Calculated properties

Mn₃Pt₅ in No. 10 by SevenNet-0 (machine-learned potential) → average volume per atom 15.1 A^3/atom
Ca₂IrNi₃P₄ in No. 115, at 4 GPa by PET-OMat-S (machine-learned potential) → average volume per atom 14.5 A^3/atom
Au₂AgCu₂In₂ in No. 12 by PET-OMAD-S (machine-learned potential) → average volume per atom 16.6 A^3/atom
cubic perovskite potassium tantalate by SCAN+rVV10 → average volume per atom 12.6 A^3/atom; vs observed: volume 12.69 Å³/atom (298 K, diffraction)
Cu₂SnSb in No. 187 by AM05 → average volume per atom 18.6 A^3/atom
AlGaN2 in P3m1, at 3 GPa by PET-OMat-S (machine-learned potential) → average volume per atom 11.0 A^3/atom
Ca₄FeNi₂C₅ in No. 12, -3% biaxial strain in the (001) plane by PBEsol (remark: not the ground state) → average volume per atom 14.9 A^3/atom
Zn₅Se₄Te in No. 160 by PBEsol → average volume per atom 23.5 A^3/atom
Sn₈Si₇C in No. 160, at 2 GPa by GFN1-xTB (tight binding) → average volume per atom 24.5 A^3/atom
Ag₂CdGeTe₄ in No. 121 by r2SCAN → average volume per atom 32.2 A^3/atom
GaAlPAs in Pmm2, +0.75% biaxial strain in the (100) plane by GFN1-xTB (tight binding) → average volume per atom 22.4 A^3/atom
TiMo₃ in No. 225 by EAM (force field) → average volume per atom 16.0 A^3/atom
ZrNi₂Si₅ in No. 139 by MACE-MPA-0 (machine-learned potential) → average volume per atom 13.6 A^3/atom
Ta6WMo in I4/mmm by PET-OMAD-S (machine-learned potential) → average volume per atom 17.1 A^3/atom
Fe5PtNi6 in Immm by SevenNet-l3i5 (machine-learned potential) → average volume per atom 11.6 A^3/atom
xenon in No. 229 by HSE06+D3 → average volume per atom 72.7 A^3/atom